Computed values

[MACE-MPA-0 (machine-learned potential)] Hf₃ZrC₃P [#47]: volume = 14.0 A^3/atom
[DFT (r2SCAN)] WP [#109]: volume = 14.5 A^3/atom; vs experiment: WP (Pnma): volume = 14.39 Å³/atom (diffraction)
[DFT (PBEsol)] NbN [#216], with the lattice vectors of HfN: average nearest-neighbour interatomic distance = 2.105 Å, Nb-site bond length averaged over the 4 nearest neighbours = 2.105 Å
[DFT (r2SCAN)] YYbAl₂O₆ [#164], sheared by +3.6% between the [11̄00] and [0001] axes: electron effective mass = 0.41 m0
[MACE-MPA-0 (machine-learned potential)] Mn3Co3Ni4 [P4mm]: elastic modulus C44 = 127.7 GPa
[r2SCAN+D3(BJ)] TaNb₂VO₁₀ [#6], -1.5% uniaxial strain parallel to [100] (remark: doubtful): electron effective mass = 1.55 m0
[PBE+D3(BJ)] cotunnite-type CaH₂ [#62], (010) plane strained biaxially by -0.8%: theoretical Eg = 2.96 eV
[DFT (PBEsol)] Ba₂HfZrP₄ [#99], (001) plane strained biaxially by +1%: elastic strain energy = 2.501 meV atom⁻¹, mean biaxial stress (tension positive) = 1.477 GPa
[PET-OMat-S (machine-learned potential)] K2NaAlF6 [Fm-3m], +3% biaxial strain in the (110) plane: elastic strain energy = 6.398 meV atom⁻¹, mean biaxial stress (tension positive) = 2.276 GPa
[DFT (PBE)] GaAl₂N₃ [#156], sheared by +3% between the [112̄0] and [11̄00] axes: hole effective mass (harmonic mean over directions) = 0.579 m0, elastic strain energy = 4.071 meV atom⁻¹, shearing stress = 3.845 GPa
[DFT (PBE)] AgCrS2 [R3m], -2% uniaxial strain along [0001]: largest local magnetic moment (spin contribution) = 2.722 μB, elastic strain energy = 2.828 meV atom⁻¹, stress along the uniaxial loading direction (positive for tension) = -2.369 GPa; vs experiment: AgCrS2 (R3m): ordered moment = 2.66 μB (for Cr, at 1.5 K, by neutron diffraction, on a powder)
[PW91] Be2RuPt [P4/mmm], at 2 GPa: mean density of states in a window of roughly ±0.2 eV centred on EF = 0.587 states/eV per atom
[SevenNet-l3i5 (machine-learned potential)] Ba₃TiSn₂O₉ [#164]: Voigt–Reuss–Hill shear modulus = 92.43 GPa, E_Hill = 229.3 GPa, elastic modulus C11 = 273.0 GPa, elastic modulus C12 = 86.39 GPa, elastic modulus C13 = 82.22 GPa, elastic modulus C33 = 278.4 GPa
[PW91] YSc2InN4 [I-4m2] (remark: doubtful: it includes the strain energy of another functional's geometry): energy relative to the ordered I4/mmm structure = -24.98 meV atom⁻¹
[Stillinger-Weber (force field)] hexagonal ZnSe, -0.8% uniaxial strain parallel to [0001]: elastic strain energy = 0.350 meV atom⁻¹, stress along the uniaxial loading direction (positive for tension) = -0.612 GPa
[DFT (PBEsol)] LiZnP [#216] (remark: without LO-TO splitting): highest phonon wavenumber at q = 0 (without LO–TO splitting) = 378 cm⁻¹; vs experiment: highest zone-centre phonon = 363 cm⁻¹ (Raman scattering)